Computed values

[r2SCAN] Ta4V8H5 [P-6m2]: cell volume per atom = 11.4 Å³ per atom
[r2SCAN] Y2Co15Al2 [R-3m]: computed VBM–CBM gap = 0.00 eV
[r2SCAN+rVV10] Ba₂BiIO₃ [C2/m, no. 12]: computed smallest direct band-gap energy E_g,dir = 2.09 eV
[r2SCAN+rVV10] K2OsBr6 [P21/c]: cell volume per atom = 29.6 Å³ per atom; vs expt.: K2OsBr6 (Fm-3m): volume = 30.35 Å³/atom (diffraction)
[HSE06] MgB4 [Pnma]: computed smallest direct band-gap energy E_g,dir = 1.09 eV
[r2SCAN] AgNdTe₂ [P3̄m1, no. 164]: density ρ = 6.93 g cm⁻³, ΔE vs. competing phases = 34 meV atom⁻¹
[r2SCAN+rVV10] MoH2S2 [P-6m2]: computed VBM–CBM gap = 1.56 eV
[r2SCAN] Ge₂P₂Zn [I4₁/amd, no. 141]: magnetic moment per atom = 0.00 μB per atom